Computed values

r²SCAN predicts that SnPtS2Se2 (P3m1) has a calculated direct band gap of 1.183 eV.

r²SCAN gives the Ru-Rh compound Ru3Rh (Pm-3m, No. 221) a formation energy per atom of 0.08 eV per atom.

r²SCAN predicts that a sheet of In3Ga3Se2STe3 has a calculated band gap of 0.71 eV.

GGA-PBEsol gives ordered Si2.5Ge0.5N4 (Cc, No. 9) (+1% biaxial strain in the (001) plane) (remark: doubtful) a m_h* (harmonic average over directions) of 1.345 m₀.

GGA-PBEsol gives VFe (Pm-3m) (-0.5% biaxial strain in the (001) plane) a net spin moment of 0.39 μ_B/atom. Measurements on unstrained VFe (CuZn type, Pm-3m) find a saturation moment per atom of 0.49 μB (0 K, ordered state).

MACE-MPA-0 (machine-learned potential) predicts that InGa2N2As (I-4m2, No. 119) has a volume of 16.6 Å^3/atom.

GGA-PBEsol gives the scandium indium gallium nitride Sc2InGaN4 (P21/m, No. 11) (-1.6% biaxial strain in the (001) plane) an energy relative to the unstrained structure of 8.324 meV per atom and a mean in-plane stress (negative in compression) of -7.693 GPa.

SCAN predicts that L10 PdFe (spins ferromagnetic) has a net spin moment of 1.72 μ_B/atom. In the lab, Fe0.5Pd0.5 (alloy, Fm-3m) shows a saturation moment per atom of 1.604 μB.

r²SCAN gives the Ti-W-Co-Al compound TiWCo3Al3 (R-3m, No. 166) a net spin moment of 0.56 μ_B/atom.

DFT-LDA predicts that HgZn2PBi (P4mm, No. 99) has a calculated band gap of 0.00 eV.

GGA-PBEsol gives Pb4Zn2Se4TeS (Amm2) a calculated band gap of 0.00 eV.

MACE-MPA-0 (machine-learned potential) predicts that ordered CoGe0.125Si0.875 (R3, No. 146) has a lowest zone-centre optic mode frequency (negative when imaginary) of 156.1 cm⁻¹.